- Mg5ZnO6 in P2/m, substitutional nitrogen on the oxygen site (NO) (site 3 of 4), with 8.33% nitrogen: RPBE calculated largest energy gap near the Fermi level 2.787 eV, calculated highest occupied to lowest unoccupied eigenvalue gap 0.000 eV
- WO2, substitutional phosphorus on the oxygen site (PO) in a sheet, with 12.5% phosphorus: DFT-PBE calculated largest energy gap near the Fermi level 1.066 eV, calculated highest occupied to lowest unoccupied eigenvalue gap 0.000 eV
- Bi2Sb2S3Te3, isolated sheet: DFT (LDA) calculated largest energy gap near the Fermi level 0.655 eV, calculated highest occupied to lowest unoccupied eigenvalue gap 0.655 eV
- BiSb3Se6, neutral vacancy on the selenium sublattice (VSe) (site 1 of 6) in a sheet, calculated in a cell of 20 atoms: DFT-PBE (remark: doubtful) calculated largest energy gap near the Fermi level 0.354 eV
- HgMgSe2 in P63mc: DFT (r2SCAN) calculated largest energy gap near the Fermi level 0.643 eV, calculated highest occupied to lowest unoccupied eigenvalue gap 0.643 eV
- LiO in P-62m: r2SCAN0 calculated largest energy gap near the Fermi level 5.394 eV, calculated highest occupied to lowest unoccupied eigenvalue gap 5.394 eV [measured: LiO (P63/mmc): optical gap 3.0 eV (powder, 295 K, UV/Vis diffuse reflectance)]
- Al4SiO8 in C2/m, neutral O interstitial, 26-atom cell: PBEsol+D3 calculated largest energy gap near the Fermi level 3.971 eV, calculated highest occupied to lowest unoccupied eigenvalue gap 3.971 eV [measured: undoped Al4SiO8 (mullite, Pbam): band gap 7.7 eV (single crystal, 2:1-mullite)]
- Pt3ZnO6 in Cmmm, substitutional cobalt on the platinum site (CoPt) (6-fold site), 1 of 12 replaced: DFT-PBE calculated largest energy gap near the Fermi level 0.568 eV, calculated highest occupied to lowest unoccupied eigenvalue gap 0.000 eV
- MgHgF4 in Cmmm, neutral mercury-on-magnesium antisite defect (HgMg), 24-atom supercell at -0.8% (100) epitaxial strain, {110} in tetragonal indexing: DFT-PBE calculated largest energy gap near the Fermi level 1.708 eV, calculated highest occupied to lowest unoccupied eigenvalue gap 1.708 eV
- SnWO5 in Cm: DFT (r2SCAN) calculated largest energy gap near the Fermi level 2.535 eV, calculated highest occupied to lowest unoccupied eigenvalue gap 2.535 eV
- In3AlO6 in R3, neutral vacancy on the indium sublattice (VIn) (site 2 of 3), calculated in a cell of 40 atoms: DFT (LDA) calculated largest energy gap near the Fermi level 1.878 eV, calculated highest occupied to lowest unoccupied eigenvalue gap 0.000 eV
- Sc2GaAlO6 in R3, substitutional zirconium on the scandium site (ZrSc) (site 2 of 2), 1 of 8 replaced: DFT (LDA) calculated largest energy gap near the Fermi level 4.166 eV, calculated highest occupied to lowest unoccupied eigenvalue gap 0.000 eV
- In4AlAs5 in I-4m2: LAK calculated largest energy gap near the Fermi level 0.980 eV, calculated highest occupied to lowest unoccupied eigenvalue gap 0.980 eV
- SiC in P3m1, neutral vacancy on the silicon sublattice (VSi) (site 1 of 3), calculated in a cell of 24 atoms: r2SCANh (remark: doubtful) calculated largest energy gap near the Fermi level 0.796 eV [measured: undoped SiC (α (hexagonal), P63mc): band gap 3.0 eV]
- InAlO3 in R3c, substitutional zinc on the indium site (ZnIn), 1 of 8 replaced: DFT-PBEsol (remark: doubtful: the moment doesn't fit the electron count, so bands are partly filled on this k-mesh) calculated largest energy gap near the Fermi level 2.440 eV, calculated highest occupied to lowest unoccupied eigenvalue gap 0.000 eV
- TiAsCl in P3m1, under -1% of biaxial strain in the (0001) plane: optB88-vdW calculated largest energy gap near the Fermi level 0.418 eV, calculated highest occupied to lowest unoccupied eigenvalue gap 0.418 eV
- Hf2ZrS2Se4, substitutional niobium on the hafnium site (NbHf) (next to 1 S and 5 Se) in a sheet, 1 of 6 replaced: hybrid DFT (HSE06) (remark: doubtful) calculated largest energy gap near the Fermi level 0.743 eV, total magnetization of the cell 1 Bohr magnetons, largest local magnetic moment (spin contribution) 0.639 Bohr magnetons
- Mg2Zn5O7 in R3m, substitutional yttrium on the magnesium site (YMg) (site 2 of 2), 1 of 6 replaced: DFT-PBE calculated largest energy gap near the Fermi level 0.622 eV, calculated highest occupied to lowest unoccupied eigenvalue gap 0.000 eV
- Sc2InN3 in P21/m: DFT-PBEsol calculated largest energy gap near the Fermi level 1.180 eV, calculated highest occupied to lowest unoccupied eigenvalue gap 1.180 eV
- WSSe in P-6m2, neutral S-on-Se antisite (site 1 of 2), 36-atom cell: PBE+D3(BJ) calculated largest energy gap near the Fermi level 0.645 eV, calculated highest occupied to lowest unoccupied eigenvalue gap 0.645 eV [measured: WSSe (P3m1): optical gap 1.9 eV (film, 1 layer, 0 K, photoluminescence)]
- Zn2PI in R3m: hybrid DFT (HSE06) calculated largest energy gap near the Fermi level 1.746 eV, calculated highest occupied to lowest unoccupied eigenvalue gap 1.746 eV
- Cd2HgS2Se in P3m1, neutral vacancy on the selenium sublattice (VSe), 24-atom supercell, +1.6% in-plane biaxial strain, (0001)-oriented in the ordered crystal's frame: vdW-DF-cx calculated largest energy gap near the Fermi level 1.279 eV, calculated highest occupied to lowest unoccupied eigenvalue gap 1.279 eV
- InAl2P2As in P3m1, substitutional silicon on the arsenic site (SiAs), 1 of 9 replaced: hybrid DFT (HSE06) calculated largest energy gap near the Fermi level 1.806 eV, calculated highest occupied to lowest unoccupied eigenvalue gap 0.000 eV, largest local magnetic moment (spin contribution) 0.089 Bohr magnetons
- Ag2HfWS6 in R3: DFT-PBE calculated largest energy gap near the Fermi level 0.273 eV, calculated highest occupied to lowest unoccupied eigenvalue gap 0.273 eV
- GaAlO3 in R-3, neutral gallium-on-aluminum antisite defect (GaAl), calculated in a cell of 40 atoms: DFT (LDA) calculated largest energy gap near the Fermi level 3.826 eV, calculated highest occupied to lowest unoccupied eigenvalue gap 3.826 eV [measured: GaAlO3 (alloy, R-3c): band gap 6.45 eV (film, XPS energy-loss onset)]
- Cd2Zn3S5 in Cm, neutral sulfur-on-cadmium antisite defect (SCd) (site 1 of 2), calculated in a cell of 30 atoms: PW91 calculated largest energy gap near the Fermi level 0.967 eV, calculated highest occupied to lowest unoccupied eigenvalue gap 0.967 eV
- LuAgV4O12 in P-1, neutral vanadium self-interstitial, calculated in a cell of 36 atoms: B3LYP (remark: doubtful) calculated largest energy gap near the Fermi level 1.468 eV
- alpha-NaFeO2-type KBiS2, neutral argon interstitial (Ar_i), calculated in a cell of 28 atoms: DFT-PBEsol calculated largest energy gap near the Fermi level 1.446 eV, calculated highest occupied to lowest unoccupied eigenvalue gap 1.446 eV [measured: undoped KBiS2 (R-3m): band gap 1.55 eV (powder, diffuse reflectance)]
- Mg3CdZn2O6 in Cm, neutral magnesium-on-zinc antisite defect (MgZn) (site 2 of 2), calculated in a cell of 36 atoms: PBEsol+D3(BJ) calculated largest energy gap near the Fermi level 1.437 eV, calculated highest occupied to lowest unoccupied eigenvalue gap 1.437 eV
- Hf3Ge3N8 in Imm2, substitutional carbon on the nitrogen site (CN) (next to 2 Ge and 2 Hf), with 12.5% carbon: B3LYP calculated largest energy gap near the Fermi level 1.044 eV, calculated highest occupied to lowest unoccupied eigenvalue gap 1.044 eV, total magnetization of the cell 1 Bohr magnetons, largest local magnetic moment (spin contribution) 0.388 Bohr magnetons
- Bi2Sb2S3Se3 in Cm, neutral Sb-on-S antisite (site 2 of 3), 30-atom cell: PBE+D3(BJ) calculated largest energy gap near the Fermi level 0.246 eV, calculated highest occupied to lowest unoccupied eigenvalue gap 0.000 eV
- GeSi2N4 in R3m, neutral vacancy on the germanium sublattice (VGe) (4-fold site), calculated in a cell of 28 atoms: DFT-PBE calculated largest energy gap near the Fermi level 2.196 eV, calculated highest occupied to lowest unoccupied eigenvalue gap 0.000 eV